First-principles data

Within AM05, Hg2SeTe [P-4m2] (-3% uniaxial strain along [001]) is found to have a calculated band-gap energy of 0.00 eV.
Within TPSS, a 2D sheet of PtS₂Se₂Zr (+1.5% in-plane uniaxial strain perpendicular to the shortest lattice vector) is found to have a calculated band-gap energy of 0.66 eV.
Within DFT-PBE, HfO₉Sr₃Ti₂ [P4/mmm, no. 123] (7.5 GPa) is found to have a calculated band-gap energy of 2.00 eV.
Within HSEsol, Al₂InScSe₆ [Cm, no. 8] is found to have a calculated band-gap energy of 1.71 eV.
Within PBE+D3(BJ), Ge₃N₄O₂Si [P1, no. 1] (-0.8% [010] uniaxial strain) is found to have a calculated band-gap energy of 3.12 eV.
Within r2SCAN+D3(BJ), SrMgF₄ (strontium magnesium fluoride) [P4/mmm, no. 123] is found to have a calculated band-gap energy of 6.38 eV.
Within DFT-r2SCAN, alpha-silicon nitride is found to have a calculated band-gap energy of 5.34 eV. Experimentally, Si3N4 (P31c) has an optical gap of 5.6 eV (powder, diffuse reflectance edge).
O₅VW [I4mm, no. 107] (20 GPa) was studied in DFT-PBE, where its calculated band-gap energy equals 0.00 eV.
CSiSnTa [Pmm2, no. 25] (-2.4% equibiaxial strain in (001), other strain components zero) was studied in DFT-PBEsol, where its calculated band-gap energy equals 0.00 eV.
AlGaIn₅N₇ [R3m, no. 160] (-2.4% biaxial strain parallel to (0001)) was studied in DFT-PBE, where its calculated band-gap energy equals 0.00 eV.
Within HSE06@PBE, MgO₂Zn [P3m1, no. 156] (+1.6% [0001] uniaxial strain) is found to have a calculated band-gap energy of 3.25 eV. When MgO2Zn (alloy, P63mc) is measured, the band gap is 4.5 eV (film).
Within HSE03, Se₂Te [P4₃2₁2, no. 96] (-1% biaxial strain parallel to (110)) (remark: doubtful: the step to a band edge, which was taken from another method's bands, may not hold here) is found to have a calculated band-gap energy of 0.85 eV.